Calculated properties

r²SCAN gives SbBPAs (space group R3m) a formation energy of 0.0 eV/atom.
r2SCAN+rVV10 gives B2Sb4N3P3 (space group P3m1) (remark: doubtful: it includes the strain energy of another functional's geometry) a formation energy of 0.5 eV/atom.
r²SCAN predicts that Ir3Pd5 intermetallic (space group Cmmm) has a formation energy of 0.2 eV/atom.
TM gives HfNiCuAl intermetallic (space group P-3m1) (remark: doubtful: it includes the strain energy of another functional's geometry) a formation energy of -0.5 eV/atom.
Measurements on Gd2Ti2O7 (Fd-3m) find a formation enthalpy of -3823 kJ/mol, or -3.602 eV/atom (high-temperature oxide melt solution calorimetry). r²SCAN gives gadolinium titanate (space group C2/m) (remark: doubtful: it includes the strain energy of another functional's geometry) a formation energy of -3.6 eV/atom.
r²SCAN predicts that Ti4AgAl5 (space group P4/mmm) has a formation energy of -0.4 eV/atom.
GGA-PBEsol gives Ir4Pt5 intermetallic (space group I4/mmm) a formation energy of 0.1 eV/atom.
r²SCAN predicts that Cd5Pb2Se7 (space group R3m) has a formation energy of -0.6 eV/atom.
LDA gives lithium superoxide (space group Pnnm) a formation energy of -1.2 eV/atom.
GGA-PBEsol gives Au2InBi3 intermetallic (space group P4/mmm) a formation energy of 0.1 eV/atom.
MACE-MPA-0 (machine-learned potential) predicts that Cr2Pt9Cu (space group I4/mmm) (I4/mmm order with 56% unlike pairs) has a formation energy of -0.2 eV/atom.
BEEF-vdW predicts that molybdenum monoarsenide (space group P6_3/mmc) has a formation energy of -0.1 eV/atom.
MS-PBEl predicts that Sc5SeTe4 (space group R-3m) has a formation energy of -1.2 eV/atom.
WC predicts that Pb2Zn3S2Se3 (space group Imm2) has a formation energy of -0.5 eV/atom.
GGA-PBEsol predicts that Ga5AlN4P2 (space group R3) has a formation energy of -0.4 eV/atom.
r2SCAN+rVV10 predicts that W3PtS6Se2 (space group C2/m) has a formation energy of -0.5 eV/atom.
PET-OMat-S+D3(BJ) (machine-learned potential) predicts that ordered InTe0.5Se0.5 (space group P-6m2) has a formation energy of -0.4 eV/atom.
When RhSi (P213) is measured, the formation enthalpy is -122.17 kJ/mol. RPA@r2SCAN predicts that RhSi (space group C2/m) has a formation energy of -0.7 eV/atom.
HSE predicts that CaLaAu2Pb2 intermetallic (space group P-3m1) has a formation energy of -0.7 eV/atom.
r²SCAN predicts that MoCo5 intermetallic (space group Cmmm) has a formation energy of 0.1 eV/atom.
MACE-MPA-0 (machine-learned potential) gives K2TaNbO6 (space group Fm-3m) a formation energy of -2.7 eV/atom.
PET-MAD-S 1.6 (machine-learned potential) gives Fr3Na2AgSbP (space group R3m) a formation energy of -0.3 eV/atom.
GGA-PBEsol gives Sc4Ag2TlAl intermetallic (space group R-3m) a formation energy of -0.4 eV/atom.
HSE gives In3NSb2 (space group Cm) (remark: doubtful: it includes the strain energy of another functional's geometry) a formation energy of 0.3 eV/atom.
AM05 gives GaNbO4 (space group Pnc2) a formation energy of -2.3 eV/atom.
r²SCAN predicts that BaMgTe2 (barium magnesium telluride) (space group P4/mmm) has a formation energy of -1.3 eV/atom.
WC gives AuPbTeF (space group P4/nmm) (remark: doubtful: it includes the strain energy of another functional's geometry) a formation energy of -0.9 eV/atom.
SevenNet-l3i5 (machine-learned potential) predicts that W3VN4 (space group Fmm2) has a formation energy of -0.4 eV/atom.
GGA-PBEsol predicts that Co4Ni3Ag intermetallic (space group P-4m2) has a formation energy of 0.1 eV/atom.
rVV10 gives C9H7As3 (space group P-1) a formation energy of 0.3 eV/atom.
HSE gives InTlF6 (space group P-3) a formation energy of -2.3 eV/atom.
GGA-PBEsol gives Fe6GaSi (iron gallium silicide) (space group P-6m2) a formation energy of -0.2 eV/atom.